First-principles data

We ran PBEsol+SOC on a sheet of GeSb₂Te₄ (εxx = +2%, other strain components zero, x ∥ shortest lattice vector) and found that its E_vac − E_CBM is 4.59 eV.
We ran MACE-MPA-0 (machine-learned potential) on InGaO₃ [R3c] (biaxially strained by +3% in the (0001) plane) and found that its total energy per atom referenced to zero strain is 21.84 meV atom⁻¹ and its average in-plane stress (σxx + σyy)/2 (tensile > 0) is 9.879 GPa.
When InGaSbAs [P3m1] is calculated with PBE+D3(BJ), the enthalpy of formation is -0.08 eV atom⁻¹.
When GaAlSeS [P3m1] ((0001)-plane biaxial strain: +2.4%, cell clamped out of plane) is calculated with HSE06@PBE, the calculated band gap Eg is 1.87 eV.
When TaCo [Pm3̄m] is calculated with DFT (PBEsol) (remark: not the ground state; doubtful), the D(E) averaged from about 0.2 eV below to about 0.2 eV above EF is 1.094 states/eV per atom.
When In2PAs [R-3m] is calculated with DFT (PBEsol) (remark: without LO-TO splitting), the highest optical phonon frequency at Γ is 209 cm-1.
We ran DFT (PBEsol) on K₂PbZnAs₂ [P6̄m2] (lattice parameters set to K₂HgZnAs₂ values) (remark: doubtful) and found that its D(E) averaged from about 0.2 eV below to about 0.2 eV above EF is 0.294 states/eV per atom.
We ran PBE+D3(BJ)-ATM on KSrCO3F [P-6m2] (+4.5% uniaxial strain along [0001]) and found that its frequency of the lowest Γ-point optical mode (negative values denote imaginary frequencies) is 75.57 cm-1, its orientationally averaged electronic relative permittivity εr,∞ is 2.299, its long-wavelength refractive index n∞ averaged over polarisation directions is 1.516 and its signed birefringence (nε − nω) is -0.120. In the lab, unstrained KSrCO3F (P-6m2) shows a size of the birefringence of 0.1117 (at 532 nm, refractive indices measured at five wavelengths).